Calculated properties

DFT-PBE predicts that antiperovskite RhFe<sub>3</sub>N (space group No. 221) has a site magnetic moment (max.) of 2.40 Bohr magnetons, a spontaneous magnetization of 1.81 T, an absolute DOS spin polarization at E<sub>F</sub> of 37 % and an energy of the lowest non-ferromagnetic order relative to the ferromagnetic state of 46 meV per magnetic atom. When it is measured, the saturation moment per atom is 1.66 μB (powder, saturation magnetisation). r2SCAN+rVV10 gives V<sub>3</sub>RbSb<sub>5</sub> (space group No. 191) a site magnetic moment (max.) of 1.17 Bohr magnetons and an absolute DOS spin polarization at E<sub>F</sub> of 34 %. DFT-r2SCAN predicts that MnCr<sub>2</sub>N (space group No. 20) has a site magnetic moment (max.) of 3.11 Bohr magnetons, a spontaneous magnetization of 0.00 T, an absolute DOS spin polarization at E<sub>F</sub> of 0.0 % and an energy of the lowest non-ferromagnetic order relative to the ferromagnetic state of -193 meV per magnetic atom. DFT-r2SCAN gives BeFe<sub>3</sub>TaHf (space group No. 164) a site magnetic moment (max.) of 2.16 Bohr magnetons, a spontaneous magnetization of 0.00 T, an absolute DOS spin polarization at E<sub>F</sub> of 0.0 % and an energy of the lowest non-ferromagnetic order relative to the ferromagnetic state of -28 meV per magnetic atom. r2SCAN+U gives TcFe<sub>2</sub>CoO<sub>6</sub> (space group No. 146) a site magnetic moment (max.) of 3.88 Bohr magnetons, a spontaneous magnetization of 0.45 T and an energy of the lowest non-ferromagnetic order relative to the ferromagnetic state of -204.8 meV per magnetic atom. r2SCAN+U predicts that Pb<sub>4</sub>Mn<sub>3</sub>AlO<sub>16</sub>B<sub>4</sub> (space group No. 2) has a site magnetic moment (max.) of 3.32 Bohr magnetons, a spontaneous magnetization of 0.40 T and an energy of the lowest non-ferromagnetic order relative to the ferromagnetic state of 3 meV per magnetic atom. DFT-r2SCAN predicts that scandium chromite (space group No. 5) has a site magnetic moment (max.) of 2.40 Bohr magnetons, a spontaneous magnetization of 0.00 T and an energy of the lowest non-ferromagnetic order relative to the ferromagnetic state of -21.1 meV per magnetic atom. Experiment gives ScCrO3 (Pnma) an ordered moment of 2.7 μB (for Cr, at 1.5 K, by neutron diffraction, on a powder). r2SCAN+U+rVV10 predicts that Cr<sub>3</sub>Rb<sub>4</sub>Cl<sub>10</sub> (space group No. 139) (remark: the magnetic order is undecided) has a site magnetic moment (max.) of 3.64 Bohr magnetons, a spontaneous magnetization of 0.32 T, an absolute DOS spin polarization at E<sub>F</sub> of 100 % and an energy of the lowest non-ferromagnetic order relative to the ferromagnetic state of 0.0 meV per magnetic atom.